{"formula": "cubic RbAu", "sg": "Fm-3m", "xc": "HSE06", "volume [Å³/atom]": 46, "lab value": "RbAu (Pm-3m): volume 34.41 Å³/atom (293 K, diffraction)"}
{"formula": "orthorhombic MgV2O5", "sg": "Cmcm", "xc": "CHGNet 0.3.0 (machine-learned potential)", "volume [Å³/atom]": 13}
{"formula": "trigonal HfZrTiSe6", "sg": "P312", "case": "at 1 GPa", "xc": "rVV10", "volume [Å³/atom]": 24}
{"formula": "La3SbBiAs", "sg": "C2/c", "case": "at 1.5 GPa", "xc": "GAM", "volume [Å³/atom]": 34}
{"formula": "Hf2S2SeTe", "sg": "P3m1", "xc": "rev-vdW-DF2", "volume [Å³/atom]": 24}
{"formula": "tetragonal NbAuAl2", "sg": "P4/mmm", "xc": "HSE06", "volume [Å³/atom]": 16}
{"formula": "rhombohedral ordered Cd0.6Hg0.4S0.8Se0.2", "sg": "R3m", "xc": "Stillinger-Weber (force field)", "volume [Å³/atom]": 25}
{"formula": "cubic WMnFeAl", "sg": "F-43m", "case": "-1% biaxial strain in the (001) plane", "xc": "BEEF-vdW", "volume [Å³/atom]": 12}
{"formula": "rock-salt SnSe", "sg": "Fm-3m", "case": "-3% uniaxial strain along [111]", "xc": "PBEsol", "volume [Å³/atom]": 26, "lab value": "unstrained SnSe (Fm-3m): volume 27.27 Å³/atom (diffraction)"}
{"formula": "tetragonal Sc4RuAg3", "sg": "P4/mmm", "xc": "PBEsol", "volume [Å³/atom]": 18}
{"formula": "orthorhombic SrCaMgAsSb", "sg": "Cmc21", "xc": "LDA", "volume [Å³/atom]": 28}
{"formula": "Pb3CdSe2Te2", "sg": "R3m", "xc": "GFN1-xTB (tight binding)", "volume [Å³/atom]": 28}
{"formula": "tetragonal BaZnGa2Si", "sg": "I-4m2", "xc": "SevenNet-0 (machine-learned potential)", "volume [Å³/atom]": 22}
{"formula": "cubic Y2Ir6B", "sg": "Fm-3m", "xc": "HSE06", "volume [Å³/atom]": 15}
{"formula": "orthorhombic Sr2CdSb2", "sg": "Cmc21", "xc": "PBEsol+D3(BJ)", "volume [Å³/atom]": 31}
{"formula": "orthorhombic HgSnSe", "sg": "Cmme", "case": "at 4.5 GPa", "xc": "HSE06", "volume [Å³/atom]": 25}